First-principles data

Y$_{2}$Rh$_{2}$Zn in Immm
functional: PET-OMat-S (machine-learned potential)
volume: 20.1 Å^3/atom

SrMnGe in P4/nmm
functional: PBEsol
volume: 23.7 Å^3/atom
experimental value: volume 24.26 Å³/atom (diffraction)

rock-salt ThC in Fm-3m, (001) surface, 5.3 Å film
functional: r²SCAN
⟨d$_{NN}$⟩: 2.350 Å
film thickness (nucleus to nucleus): 2.551 Å
smallest interatomic separation: 2.350 Å

Cu2As2ClF9 in P1, middle pair
functional: TM
remark: not the ground state; doubtful: it includes the strain energy of another functional's geometry
E(pair) − E(isolated defects): -0.478 eV

(11$\bar{2}$0) LaNiSi$_{2}$ surface in R$\bar{3}$m, 3.9 Å film
functional: PBEsol
density of electronic states g(E) within roughly 0.2 eV on either side of the Fermi level: 0.908 states/eV per atom

RhPSe in P2$_{1}$3
functional: HSE03
threshold energy for strong absorption (10 per micrometer): 2.201 eV
reflectance at 589 nm: 47.28 %
refractive index at 589 nm: 5.392
k (589 nm): 0.229
refractive index at 193 nm: 1.667
k (193 nm): 2.572

YMnC$_{2}$ in P6$_{3}$/mmc, substitutional Cl on the C site, 1 in 16
functional: SCAN+rVV10
density of electronic states g(E) within roughly 0.4 eV on either side of the Fermi level: 0.319 states/eV per atom
spin polarization P close to the Fermi level: 16.09 %
M$_{tot}$ per cell: 21.62 Bohr magnetons
largest atomic spin magnetic moment: 3.095 Bohr magnetons

LaPtSi$_{2}$ in Cmcm, neutral missing Si atom (3-fold site), 32-atom cell, from the pure elements
functional: PBEsol
defect formation enthalpy ΔH$_{f}$: 2.06 eV

Pd$_{3}$Bi in Pmma, substitutional P on the Bi site (site 2 of 2), 1 in 8
functional: r²SCAN
density of electronic states g(E) within roughly 0.4 eV on either side of the Fermi level: 0.493 states/eV per atom

Nb$_{3}$Mo$_{3}$SnGe in R3, neutral Ge on the Sn site, 32-atom cell
functional: r²SCAN
mean radial displacement of the defect's first coordination shell (positive outward): -0.046 Å
greatest distance moved by any host atom: 0.050 Å

SrPdZn in Pnma
functional: PET-OMat-S (machine-learned potential)
G$_{Hill}$: 20.79 GPa
Young's modulus E in the Hill approximation: 54.96 GPa
ν (Hill average): 0.322
polycrystalline longitudinal elastic wave velocity v$_{l}$: 3.553 km/s
transverse elastic wave velocity in the polycrystal: 1.822 km/s
Debye temperature from elastic constants: 213.9 K

W2Ga2Al7 in C2/m, (010) surface, 8.1 Å film
functional: HSE06
density of electronic states g(E) within roughly 0.2 eV on either side of the Fermi level: 0.449 states/eV per atom